{"compound": "AuAg2", "space_group": "P-3m1", "method": "rSCAN", "volume [Å³ per atom]": 17.3}
{"compound": "Ba3ZrTi2O9", "space_group": "Cmm2", "system": "+0.8% equibiaxial strain in (100)", "method": "rigid-ion Morse (force field)", "remark": "doubtful", "volume [Å³ per atom]": 13.6}
{"compound": "Al2Ga2NP3", "space_group": "R3m", "system": "at 3 GPa", "method": "GFN1-xTB (tight binding)", "volume [Å³ per atom]": 19.1}
{"compound": "SbOF", "space_group": "P21/c", "method": "PBE+D3(BJ)", "volume [Å³ per atom]": 15.6, "measured": "SbOF (Pnma): volume = 16.62 Å³/atom (diffraction)"}
{"compound": "IrO2", "space_group": "P42/mnm", "method": "LAK", "volume [Å³ per atom]": 11.1, "measured": "volume = 10.68 Å³/atom (diffraction)"}
{"compound": "YHg", "space_group": "Pm-3m", "method": "r2SCAN", "volume [Å³ per atom]": 25.5, "measured": "volume = 24.96 Å³/atom (diffraction)"}
{"compound": "InBr", "space_group": "Cmcm", "method": "PET-OMat-S (machine-learned potential)", "volume [Å³ per atom]": 34.1, "measured": "volume = 32.67 Å³/atom (diffraction)"}
{"compound": "GePbCSn", "space_group": "P-4m2", "method": "PBE+D3(BJ)", "volume [Å³ per atom]": 23.8}
{"compound": "SnGeSi", "space_group": "Pmm2", "system": "-1.5% [001] uniaxial strain", "method": "PBEsol", "volume [Å³ per atom]": 25.2}
{"compound": "Sr3ZrHf2O9", "space_group": "P4/mmm", "method": "r2SCAN", "volume [Å³ per atom]": 14.0}
{"compound": "Ti5SiN8", "space_group": "F-43m", "method": "r2SCAN", "volume [Å³ per atom]": 10.4}
{"compound": "SrGaSO2", "space_group": "P4/mmm", "method": "PET-OMat-S (machine-learned potential)", "volume [Å³ per atom]": 15.9}
{"compound": "HfSSe", "space_group": "P3m1", "system": "-4.5% uniaxial strain along [0001]", "method": "LDA", "volume [Å³ per atom]": 21.1}
{"compound": "AuZn3", "space_group": "Pm-3m", "method": "AM05", "volume [Å³ per atom]": 14.5, "measured": "AuZn3 (Pm-3n): volume = 15.43 Å³/atom (diffraction)"}
{"compound": "ZrTa2", "space_group": "Fd-3m", "method": "vdW-DF-cx", "volume [Å³ per atom]": 19.8}
{"compound": "Mg3N2O8", "space_group": "P2_1/c", "method": "PBE", "volume [Å³ per atom]": 10.9}
{"compound": "B2 AlIr", "space_group": "Pm-3m", "method": "MACE-MPA-0 (machine-learned potential)", "volume [Å³ per atom]": 13.6}
{"compound": "YF3", "space_group": "Pnma", "system": "+4.5% equibiaxial strain in (001)", "method": "PET-OMAD-S (machine-learned potential)", "volume [Å³ per atom]": 12.3, "measured": "unstrained YF3 (Pnma): volume = 11.95 Å³/atom (diffraction)"}
{"compound": "Mg2OsH6", "space_group": "Fm-3m", "method": "PBE", "volume [Å³ per atom]": 8.2}
{"compound": "Si2GeSn", "space_group": "R3m", "system": "+2.4% [1-100] uniaxial strain", "method": "rVV10", "volume [Å³ per atom]": 25.9}
{"compound": "δ-TaN", "space_group": "Fm-3m", "method": "MACE-MPA-0 (machine-learned potential)", "volume [Å³ per atom]": 11.0, "measured": "TaN (P6/mmm): volume = 11.28 Å³/atom (diffraction)"}
{"compound": "SnGe2O6", "space_group": "C2", "method": "rigid-ion Morse (force field)", "volume [Å³ per atom]": 18.2}
{"compound": "Ge2SiN4", "space_group": "P2_1/m", "method": "PBEsol", "volume [Å³ per atom]": 11.7}
{"compound": "CdHgTe2", "space_group": "P3m1", "method": "PBE", "volume [Å³ per atom]": 36.6}